Calculated properties

According to DFT-r2SCAN, BeSiAsP [Cc] has a highest mode slope of 9.2 cm-1/GPa, a highest mode Gruneisen parameter of 1.44, a least Gruneisen parameter of modes from 50 cm-1 of -0.4 and a bulk modulus of 92 GPa.
At the r²SCAN+rVV10 level, VSr2S4 [Pnn2, #34] (calculated at 300 K) shows a lattice thermal conductivity within one 100 nm grain (a) of 0.62 W/(m K), a lattice thermal conductivity within one 100 nm grain (b) of 0.59 W/(m K) and a lattice thermal conductivity within one 100 nm grain (c) of 0.57 W/(m K).
According to DFT-r2SCAN, KErW2O8 [C2/c] (at 600 K) has a frequency below which heat is carried (50%) of 56 cm-1 and a frequency below which heat is carried (90%) of 441 cm-1.
At the DFT-r2SCAN level, BiAg3S3 [R3c, #161] (remark: signs depend on the cell's orientation) shows a piezoelectric strain coefficient (d15) of -24.3 pC/N, a piezoelectric strain coefficient (d22) of -15.3 pC/N, a piezoelectric strain coefficient (d31) of 10.0 pC/N and a piezoelectric strain coefficient (d33) of -42.5 pC/N.
At the DFT-r2SCAN level, Ti4SiN2 [Cmcm] shows a nearest neighbours (Ti–N) of 2.06 Å and a nearest neighbours (Ti–Si) of 2.48 Å.
According to r²SCAN+rVV10, CdYCsTe3 [Cmcm, #63] has an isochoric specific heat at 298 K of 0.204 J/(g K).
At the r²SCAN+SOC level, hole carriers in Zn2GeSiN4 [I-4, #82] shows a Seebeck coefficient at 300 K (doping 1e+18 per cm³) of 742 μV/K, a Seebeck coefficient at 300 K (doping 1e+19 per cm³) of 544 μV/K, a Seebeck coefficient at 300 K (doping 1e+20 per cm³) of 351 μV/K and a Seebeck coefficient at 300 K (doping 1e+21 per cm³) of 179 μV/K.
At the DFT-r2SCAN level, Ni3Mg2Si Laves phase shows a resistivity rise at 300 K of 0.39 % per K, a resistivity at 77 K of 1.4 μΩ cm, a resistivity of 8nm wire along best of three axes at 300 K of 17 μΩ cm, a current weighted mean free path at 300 K of 14 nm, a Drude lifetime at 300 K of 26 fs and an electronic thermal conductivity by Wiedemann Franz at 300 K of 55 W/(m K).
According to HSE06+SOC, electrons as charge carriers in Sn3F8 [P2_1/c, #14] has a Seebeck coefficient at 300 K (doping 1e+18 per cm³) of -530 μV/K, a Seebeck coefficient at 300 K (doping 1e+19 per cm³) of -334 μV/K, a Seebeck coefficient at 300 K (doping 1e+20 per cm³) of -166 μV/K and a Seebeck coefficient at 300 K (doping 1e+21 per cm³) of -63 μV/K.
According to r²SCAN+U and HSE06, MnCaF5 [C2/c, #15] has an electronic permittivity of 2.16, an ionic permittivity of 3.64, a refractive index of 1.47, a birefringence of 0.058, a reflectance below the gap of 0.036 and an electronic polarisability of 6.76 Å³ per formula unit.
According to DFT-r2SCAN, ZrHfBa2O6 [Fm-3m, #225] has an electron Frohlich coupling of 2.26, an electron polaron binding of 160 meV, an electron polaron mass of 0.89 m_e, a hole Frohlich coupling of 4.06, a hole polaron binding of 294 meV and a hole polaron mass of 5.6 m_e.
According to r²SCAN+SOC, electrons as charge carriers in V2O5 [C2/m, #12] has a highest power factor over relaxation time (300 K) of 7.9 ×10¹⁰ W/(m K² s), a highest power factor over relaxation time (600 K) of 16 ×10¹⁰ W/(m K² s) and a highest power factor over relaxation time (900 K) of 19 ×10¹⁰ W/(m K² s).
According to DFT-r2SCAN, ZnNa2S2 [Ibam, #72] has a vibrational free energy (50 K) of 31 meV/atom, a vibrational free energy (100 K) of 27 meV/atom, a vibrational free energy (200 K) of 8 meV/atom, a vibrational free energy (298 K) of -21 meV/atom, a vibrational free energy (600 K) of -155 meV/atom and a vibrational free energy (1000 K) of -393 meV/atom.
At the r²SCAN and HSE06 level, Cu2Mg3(PO4)3 [C2/c] shows an electronic permittivity of 2.89, an ionic permittivity of 3.57, a refractive index of 1.70, a birefringence of 0.066, a reflectance below the gap of 0.067 and an electronic polarisability of 20.0 Å³ per formula unit.
According to HSE06+SOC, hole carriers in W2LaRbO8 [C2/m, #12] (remark: The holes are so heavy that they may hop rather than move in bands, which the calculation assumes) has a Seebeck coefficient at 600 K (doping 1e+18 per cm³) of 756 μV/K, a Seebeck coefficient at 600 K (doping 1e+19 per cm³) of 557 μV/K, a Seebeck coefficient at 600 K (doping 1e+20 per cm³) of 359 μV/K and a Seebeck coefficient at 600 K (doping 1e+21 per cm³) of 160 μV/K.
According to r²SCAN+rVV10, Bi2SrTe4 [R-3m, #166] has a rms displacement along one axis at 0 K (Sr) of 0.045 Å, a rms displacement along one axis at 0 K (Bi) of 0.038 Å and a rms displacement along one axis at 0 K (Te) of 0.041 Å.
According to r²SCAN+rVV10, α-MgCl2 (calculated at 600 K) has a frequency below which heat is carried in 100 nm grains (50%) of 93 cm-1 and a frequency below which heat is carried in 100 nm grains (90%) of 183 cm-1.
At the DFT-r2SCAN level, ScNiGe [Pnma] shows a mean on site force constant (Sc) of 113 N/m, a mean on site force constant (Ni) of 112 N/m and a mean on site force constant (Ge) of 162 N/m.
At the r²SCAN+SOC level, Sn2AuAs3 [Cc, #9] (remark: The undoped crystal's own electrons and holes change the coefficient by 10 μV/K or more up to 10²⁰ per cm³ at 300 K, up to 10²⁰ at 600 K and up to 10²¹ at 900 K, and the second set's often at heavier doping and lower temperature too. Those values, of which some even have their sign reversed, hang on the overlap, and on giving electrons and holes the same relaxation time. r2SCAN can close a real gap. HSE06 gives these bands no gap) shows a undoped Seebeck coefficient with scattering by density of states (300 K) of -21 μV/K, a undoped Seebeck coefficient with scattering by density of states (600 K) of -37 μV/K and a undoped Seebeck coefficient with scattering by density of states (900 K) of -43 μV/K.
At the DFT-r2SCAN level, MoLiRbO4 [Cc, #9] shows a strongest Raman line of 931 cm-1, a strongest Raman line percent of area of 37, a strongest Raman line efficiency of 100 ×10⁻⁹ per cm per sr, a total Raman efficiency of 280 ×10⁻⁹ per cm per sr and a mean electronic permittivity of 2.53.
At the DFT-r2SCAN level, Bi2LaO4I [P4/mmm, #123] shows a nearest neighbours (Bi–O) of 2.26 Å, a nearest neighbours (La–O) of 2.51 Å and a nearest neighbours (Bi–I) of 3.68 Å.
At the r²SCAN+U and HSE06 level, TaCo2Sr3O9 [C2, #5] (remark: signs depend on the cell's orientation) shows a piezoelectric stress coefficient (e34) of 2.00 C/m² and a piezoelectric stress coefficient (e36) of 1.92 C/m².
In the lab, BiOF (P4/nmm) shows a volume of 14.57 Å³/atom (diffraction). At the DFT-r2SCAN level, zavaritskite (BiOF) [P4/nmm] shows a volume of 14 Å³ per atom.
Measurements on AlTi2C (P63/mmc) find a resistivity of 36 μΩ cm (295 K). According to DFT-r2SCAN, AlTi2C MAX phase [P6_3/mmc, #194] has a resistivity at 300 K (a) of 8.4 μΩ cm and a resistivity at 300 K (c) of 33 μΩ cm.
At the DFT-r2SCAN level, Pt2MgAgO6 [Cmmm, #65] (calculated at 600 K) shows a median speed (heat carriers along the worst direction) of 2.1 km/s and a median lifetime (heat carriers along the worst direction) of 5.9 ps.
According to HSE06+SOC, hole carriers in BaSi2O2N2 [Pbcn, #60] has a Seebeck coefficient at 300 K (doping 1e+18 per cm³) of 581 μV/K, a Seebeck coefficient at 300 K (doping 1e+19 per cm³) of 384 μV/K, a Seebeck coefficient at 300 K (doping 1e+20 per cm³) of 196 μV/K and a Seebeck coefficient at 300 K (doping 1e+21 per cm³) of 69 μV/K.
According to DFT-r2SCAN, Ta6Sr3Si4O26 [P-62m, #189] has an electron Frohlich coupling of 6.21, a hole Frohlich coupling of 14.6 and a mean longitudinal polar phonon of 67 meV.
According to HSE06+SOC, holes in La3Ga5HfO14 [P321] has a Seebeck coefficient at 300 K (doping 1e+18 per cm³) of 739 μV/K, a Seebeck coefficient at 300 K (doping 1e+19 per cm³) of 540 μV/K, a Seebeck coefficient at 300 K (doping 1e+20 per cm³) of 344 μV/K and a Seebeck coefficient at 300 K (doping 1e+21 per cm³) of 152 μV/K.
At the DFT-r2SCAN level, Mg2HgZnS4 [I-42m] (at 300 K) shows a lattice thermal conductivity of 4.0 W/(m K), an isotopically pure lattice thermal conductivity of 4.0 W/(m K), a lattice thermal conductivity in 100 nm grains of 2.3 W/(m K), a lattice thermal diffusivity of 2.4 mm²/s, an isochoric heat capacity of 1.65 MJ/(m³ K) and a heat capacity weighted anharmonic linewidth percent of frequency of 2.0.
At the r²SCAN+U level, RhMnCa2O6 [P2_1/m, #11] (calculated at 600 K) shows a frequency below which heat is carried in 100 nm grains (50%) of 96 cm-1 and a frequency below which heat is carried in 100 nm grains (90%) of 256 cm-1.
According to DFT-r2SCAN, AlFe3C [R-3m, #166] has a vibrational free energy (50 K) of 58 meV/atom, a vibrational free energy (100 K) of 57 meV/atom, a vibrational free energy (200 K) of 46 meV/atom, a vibrational free energy (298 K) of 27 meV/atom, a vibrational free energy (600 K) of -68 meV/atom and a vibrational free energy (1000 K) of -251 meV/atom.
According to r²SCAN+SOC, hole carriers in stannite SnCdAg2S4 (remark: The undoped crystal's own electrons and holes change the coefficient by 10 μV/K or more up to 10¹⁸ per cm³ at 600 K and up to 10¹⁹ at 900 K, and the second set's often at heavier doping and lower temperature too. Those values, of which some even have their sign reversed, hang on the gap, and on giving electrons and holes the same relaxation time. r2SCAN usually makes a gap too narrow. HSE06 gives these bands a gap of 1.31 eV) has a Seebeck coefficient at 600 K (doping 1e+18 per cm³) of 648 μV/K, a Seebeck coefficient at 600 K (doping 1e+19 per cm³) of 479 μV/K, a Seebeck coefficient at 600 K (doping 1e+20 per cm³) of 288 μV/K and a Seebeck coefficient at 600 K (doping 1e+21 per cm³) of 136 μV/K.